DFT results

With HSE, we obtain for strontium aluminum niobate in Fm-3m ((001)-plane biaxial strain: +1%) a calculated E_g (direct) of 4.536 eV, an E_strained − E_unstrained of 2.246 meV per atom and an avg. in-plane stress (+ = tension) of 3.264 GPa. Calculations on InGaPSb in R3m with MACE-MPA-0 (machine-learned potential) yield a V/N of 28.2 Å³/atom. With r²SCAN, we obtain for K2NiF4-type dicalcium silicate in I4/mmm (under biaxial strain of +2% in the (100) plane, other dimensions fixed) a calculated E_g (direct) of 5.651 eV. With HSE, we obtain for LaY3P4 in Pm-3m (remark: doubtful: it includes the strain energy of another functional's geometry) an E_form of -1.80 eV per atom. Calculations on CaRu2GeAs in I4mm (+0.5% biaxial strain in the (100) plane) with HSE yield a V/N of 17.9 Å³/atom. With r2SCAN+D3(BJ), we obtain for YAP (yttrium orthoaluminate) (uniaxial [100] strain of -1.2%) an E_strained − E_unstrained of 1.160 meV per atom and an axial stress under uniaxial loading (tensile positive) of -3.088 GPa. Calculations on Cu10InSn in C2/m with LDA (remark: doubtful: it includes the strain energy of another functional's geometry) yield a Cu5Sn–Cu5In mixing energy (Cmmm endmembers as reference) of -2.067 meV per atom. Calculations on WPt2S6 in C2/m with rVV10 yield a lowest zone-center optical phonon frequency (negative if imaginary) of -94.17 cm⁻¹. With PET-MAD-S 1.6 (machine-learned potential), we obtain for Li3PSe3S in Cm a lowest zone-center optical phonon frequency (negative if imaginary) of 66.71 cm⁻¹. With r²SCAN, we obtain for GaAlB3N5 in R3m (pressure: 10 GPa) a lowest zone-center optical phonon frequency (negative if imaginary) of 127.5 cm⁻¹. Calculations on MgGeN2 in I-42d (-3.6% biaxial strain in the (110) plane) with M06-SX yield a calculated E_g (direct) of 4.677 eV. As measured, MgGeN2 (Pna21) has a band gap of 4.28 eV (film, optical transmittance). With AM05, we obtain for Ba5Sb2OS in P4/mmm an electron band mass of 0.20 mₑ.